{"compound": "La2NiSnO6", "space_group": "P4/mmm", "method": "PBEsol", "remark": "doubtful", "largest on-site spin moment [μB]": 0.437}
{"compound": "CrSiO3", "space_group": "Pmma", "method": "vdW-DF-C09", "remark": "not the ground state", "largest on-site spin moment [μB]": 3.676}
{"compound": "ZrCrSb", "space_group": "Pnma", "system": "uniaxial [010] strain of -0.8%", "method": "r2SCAN+rVV10", "largest on-site spin moment [μB]": 3.401, "total energy per atom referenced to zero strain [meV/atom]": 0.453, "tension-positive uniaxial stress [GPa]": -0.947}
{"compound": "CuMnGaS3", "space_group": "P1", "system": "↑↓↑↓ spin order", "method": "HSE06", "largest on-site spin moment [μB]": 4.410, "energy difference ΔE with respect to the FM-initialised solution [meV per Mn atom]": -3.035}
{"compound": "Cu3Au-type MnPt3", "system": "uudd state", "method": "r2SCAN+SOC", "largest on-site spin moment [μB]": 4.021, "max. abs. orbital moment on a single atom [μB]": 0.020, "lab value": "MnPt3 (Cu3Au type, Pm-3m): ordered moment 3.64 μB (for Mn, ordered state)"}
{"compound": "Cu2MnSiSSe3", "space_group": "Cm", "method": "PBEsol", "largest on-site spin moment [μB]": 4.031, "median ħω of optical transitions [eV]": 3.937}
{"compound": "NaCuMnSe2", "space_group": "Cm", "method": "r²SCAN", "largest on-site spin moment [μB]": 4.250}
{"compound": "NaCrHfTe4", "space_group": "Cm", "method": "HISS", "largest on-site spin moment [μB]": 3.517}
{"compound": "MnCo2B4", "space_group": "Immm", "system": "uudd state", "method": "LDA", "largest on-site spin moment [μB]": 1.250, "energy difference ΔE with respect to the FM-initialised solution [meV per Mn atom]": 4.513}
{"compound": "CsCrTeO6", "space_group": "P312", "system": "at p = 5 GPa", "method": "HSE06", "largest on-site spin moment [μB]": 1.178}
{"compound": "InMnGaCl6", "space_group": "P312", "system": "FM", "method": "mBEEF", "largest on-site spin moment [μB]": 4.559}
{"compound": "SrCrO2", "space_group": "P4/mmm", "system": "(100) in-plane biaxial strain of +1%", "method": "HSE06", "largest on-site spin moment [μB]": 3.440, "total energy per atom referenced to zero strain [meV/atom]": 1.891, "mean in-plane stress (negative in compression) [GPa]": 2.361}
{"compound": "GdI3O9", "space_group": "P21/c", "method": "revPBE0", "largest on-site spin moment [μB]": 6.842}
{"compound": "Cd3MnS3Se", "space_group": "P4/mmm", "method": "HSE06", "remark": "not the ground state", "largest on-site spin moment [μB]": 4.585}
{"compound": "ScHfCoZn", "space_group": "P4mm", "system": "AFM, alternating (100) planes", "method": "r²SCAN", "remark": "doubtful", "largest on-site spin moment [μB]": 1.239}
{"compound": "TbOF", "space_group": "Cmme", "method": "r²SCAN", "remark": "doubtful: the cell isn't fully relaxed", "largest on-site spin moment [μB]": 5.827}
{"compound": "RbCrSe2O8", "space_group": "P-3", "system": "up-up-down magnetic order", "method": "PBEsol", "largest on-site spin moment [μB]": 2.698, "ΔE relative to the FM-initialised state [meV per Cr atom]": -5.384}
{"compound": "Pb2FeNbO6", "space_group": "Fm-3m", "system": "uniaxial [110] strain of +1.6%", "method": "MVS", "remark": "not the ground state", "largest on-site spin moment [μB]": 4.158, "lab value": "unstrained PbFe0.5Nb0.5O3 (alloy, rhombohedral perovskite, R3): ordered moment 0.8 μB (polycrystal, for Fe, 77 K, neutron diffraction)"}
{"compound": "Mg2MnSe3", "space_group": "Imm2", "system": "at p = 2 GPa", "method": "MS2", "largest on-site spin moment [μB]": 4.238}
{"compound": "Sr2CuF6", "space_group": "Cmce", "system": "uniaxial [100] strain of +1%, laterally clamped", "method": "HSE06", "largest on-site spin moment [μB]": 0.804}
{"compound": "cubic spinel CoFe2O4", "system": "at p = 3 GPa", "method": "r²SCAN", "largest on-site spin moment [μB]": 4.129}
{"compound": "β-oxygen (O)", "system": "at p = 0.5 GPa", "method": "TASK", "largest on-site spin moment [μB]": 0.670}
{"compound": "MnZn3Te4", "space_group": "R3m", "system": "up-up-down magnetic order", "method": "r²SCAN", "largest on-site spin moment [μB]": 4.253, "energy difference ΔE with respect to the FM-initialised solution [meV per Mn atom]": -7.665}
{"compound": "C4H12Br4CuN2", "space_group": "C2/c", "system": "at p = 12 GPa", "method": "PBEsol+D3(BJ)", "largest on-site spin moment [μB]": 0.390}
{"compound": "Ho2CN2O2", "space_group": "P-3m1", "system": "at p = 5 GPa", "method": "TASK", "largest on-site spin moment [μB]": 3.877}
{"compound": "CrFeIr2", "space_group": "Pmmm", "system": "+3% biaxial (001) strain at constant perpendicular cell length", "method": "HISS", "remark": "doubtful: the run may have ended in a false, metastable or unconverged electronic or spin state", "largest on-site spin moment [μB]": 3.628}
{"compound": "ZnCoTe2", "space_group": "P-4m2", "method": "vdW-DF2", "largest on-site spin moment [μB]": 1.977}
{"compound": "MnSe", "space_group": "P-3m1", "system": "(0001) in-plane biaxial strain of -1%", "method": "LDA+U", "largest on-site spin moment [μB]": 4.298}
{"compound": "HfMnAuRh", "space_group": "F-43m", "method": "PBEsol", "largest on-site spin moment [μB]": 3.762}
{"compound": "Y2CoCuO6", "space_group": "R-3", "method": "HSE06", "largest on-site spin moment [μB]": 0.956}
{"compound": "double perovskite Sr2NiWO6", "space_group": "I4/m", "system": "uniaxial [001] strain of +2%", "method": "r²SCAN", "largest on-site spin moment [μB]": 1.688, "lab value": "unstrained Sr2NiWO6 (tetragonal B-site ordered double perovskite, I4/m): ordered moment 1.9 μB (for Ni, 1.5 K, neutron powder diffraction)"}
{"compound": "CuAs2O4", "space_group": "P42/mbc", "system": "-1.5% biaxial strain in the (110) plane", "method": "rev-vdW-DF2", "largest on-site spin moment [μB]": 0.608, "total energy per atom referenced to zero strain [meV/atom]": 2.766, "mean in-plane stress (negative in compression) [GPa]": -1.790}